Calculated properties

When TlZr5 (Cmmm, no. 65) is calculated with DFT (PBEsol), the atomic volume is 21.9 Å³ per atom.
We ran r2SCAN+D3(BJ) on Pt5SSe8Te (P3m1, no. 156) (+2% biaxial strain in the (0001) plane) and found that its electronic density of states near the Fermi level (within about 0.4 eV) is 0.283 states/eV per atom, its strain energy per atom is 8.978 meV/atom and its average in-plane normal stress (+ tensile, − compressive) is 3.299 GPa.
When MgSb4 (P21/c) is calculated with DFT (PBEsol), the K0 is 35 GPa.
When AlIrTiSr (F-43m, no. 216) is calculated with vdW-DF-cx, the G_VRH is 11.03 GPa, the Young's modulus E in the Hill approximation is 32.06 GPa, the elastic modulus C11 is 170.8 GPa, the elastic modulus C12 is 87.55 GPa and the elastic modulus C44 is 2.45 GPa.
We ran MS0 on GaInCdGeN4 (I-4, no. 82) (-1% uniaxial strain along [100]) and found that its hole effective mass mh* harmonically averaged over directions is 0.233 mₑ, its strain energy per atom is 0.606 meV/atom and its uniaxial stress (+ tensile, − compressive) is -1.225 GPa.
We ran HSE06 hybrid DFT on Cs2PdS2 (Cmc21) (-2.4% biaxial strain in the (100) plane) and found that its theoretical band gap Eg is 2.22 eV.
We ran r2SCAN meta-GGA on LaKCl4 (P4/mmm, no. 123) and found that its theoretical band gap Eg is 3.92 eV.
When ScSn2N3 (P-3m1) is calculated with DFT (PBEsol), the elastic modulus C33 is 309.8 GPa, the elastic modulus C44 is 52.49 GPa, the Poisson's ratio νH in the Hill approximation is 0.313, the longitudinal wave velocity of the polycrystalline aggregate is 6.094 km s⁻¹, the polycrystalline transverse sound velocity is 3.177 km s⁻¹ and the Debye characteristic temperature from elastic data is 449.4 K.
We ran DFT-LDA on C18H10Cl2Sb2 (P21/c, no. 14) and found that its effective mass of electrons is 1.94 mₑ.
We ran HSE06 hybrid DFT on OsCsBr6 (R-3m, no. 166) (at 1 GPa) and found that its ΔV/V0 is -9.526 %.
When Sn2Se3Te (R3m, no. 160) is calculated with rVV10, the mass per unit volume is 5.867 g/cm3, the mean nearest-neighbour distance is 2.909 Å, the a-axis lattice constant is 4.041 Å, the lattice constant c is 36.14 Å and the average of the 6 shortest interatomic distances from the Sn site is 2.998 Å.
We ran SevenNet-0 (machine-learned potential) on PdCaF5 (Immm, no. 71) (remark: doubtful: it relaxed to a cell whose proportions differ from the given one's by over 8%) and found that its E_form is -2.34 eV/atom.
When Al2Fe5 (R-3m, no. 166) is calculated with DFT-LDA, the electronic density of states near the Fermi level (within about 0.2 eV) is 0.825 states/eV per atom, the spin polarization ratio near the Fermi energy is -16.05 % and the largest single-site spin moment (m_max) is 2.243 μ_B.
When TaNb2Ni2Al7 (Cm) (+3% uniaxial strain along [010]) is calculated with DFT (PBEsol), the electronic density of states near the Fermi level (within about 0.4 eV) is 0.630 states/eV per atom, the strain energy per atom is 9.596 meV/atom and the uniaxial stress (+ tensile, − compressive) is 6.783 GPa.
We ran optB86b-vdW on Ni2Pt5Co2Pd (P2/m, no. 10) (remark: doubtful: it includes the strain energy of another functional's geometry) and found that its E_form is -0.06 eV/atom.
We ran MACE-MPA-0 (machine-learned potential) on Al3NiLuLa2Ge2 (Amm2, no. 38) (+3% uniaxial strain along [010]) and found that its strain energy per atom is 2.336 meV/atom and its uniaxial stress (+ tensile, − compressive) is 1.170 GPa.
When Cu2MgCaP2 (P-3m1, no. 164) is calculated with optPBE-vdW, the atomic volume is 17.1 Å³ per atom.
When HgTa2O6 (P42/mnm) (-3% biaxial strain in the (001) plane) is calculated with DFT-LDA, the theoretical band gap Eg is 2.08 eV.
When InAlTe2 (Cm) is calculated with r2SCAN meta-GGA, the theoretical band gap Eg is 0.85 eV.
We ran PET-MAD-S 1.6 (machine-learned potential) on In2Ga2SeTe3 (Fmm2) (remark: without LO-TO splitting) and found that its highest Γ-point phonon frequency is 250 1/cm.
When chalcopyrite AgGaS2 (I-42d) is calculated with HSE06 hybrid DFT, the median energy of optical transitions is 7.165 eV.
As measured, CuPS3 (P42/mnm) has a band gap of 2.2 eV (298 K, UV-vis diffuse reflectance). We ran r2SCAN meta-GGA on CuPS3 (P42/mnm, no. 136) and found that its theoretical band gap Eg is 1.42 eV.
We ran HSE06 hybrid DFT on In2Cu5 (Cccm, no. 66) and found that its electronic density of states near the Fermi level (within about 0.4 eV) is 0.248 states/eV per atom.
When Fe3CoMn2 (Cmmm, no. 65) is calculated with DFT (PBEsol), the mass per unit volume is 9.273 g/cm3, the mean nearest-neighbour distance is 2.411 Å, the a-axis lattice constant is 3.430 Å, the b is 10.27 Å, the lattice constant c is 3.422 Å and the average of the 12 shortest interatomic distances from the Fe site is 2.421 Å.
When Sn2InAg4Sb (Pmm2, no. 25) is calculated with PET-OMat-S (machine-learned potential), the G_VRH is 12.52 GPa, the Young's modulus E in the Hill approximation is 35.07 GPa, the Poisson's ratio νH in the Hill approximation is 0.400, the longitudinal wave velocity of the polycrystalline aggregate is 3.005 km s⁻¹, the polycrystalline transverse sound velocity is 1.227 km s⁻¹ and the Debye characteristic temperature from elastic data is 146.3 K.
We ran WC on TiPtGa (P63/mmc) and found that its electronic density of states near the Fermi level (within about 0.2 eV) is 0.614 states/eV per atom.
We ran DFT (PBEsol) on IrRhMnHf (P-42m, no. 111) and found that its atomic volume is 15.3 Å³ per atom.
When TiCdCu2Se4 (Pmm2, no. 25) is calculated with DFT (PBEsol), the atomic volume is 22.9 Å³ per atom.
We ran MACE-MPA-0 (machine-learned potential) on SnTaSi4CGe5 (R3, no. 146) (remark: without LO-TO splitting) and found that its highest Γ-point phonon frequency is 694 1/cm.
When Zn3CdO4 (P-4m2, no. 115) (-2.25% biaxial strain in the (001) plane) is calculated with HSE06 hybrid DFT, the optical reflectance for 589 nm light is 13.10 %, the n(589 nm) is 2.078, the Im(ñ) at 589 nm is 0.302, the n(193 nm) is 1.868 and the Im(ñ) at 193 nm is 0.353.
When Rh2UGe2 (I4/mmm, no. 139) (+1.6% uniaxial strain along [100]) is calculated with HSE06 hybrid DFT, the net magnetization is 0.00 μB per atom.
We ran PBEsol+DMFT on Al5Mn2Mo (I4/mmm, no. 139) (-3% uniaxial strain along [100]) and found that its largest long-lived d-shell local moment in the paramagnetic state is 2.285 μ_B and its maximum short-time (τ = 0) d-shell moment is 2.780 μ_B.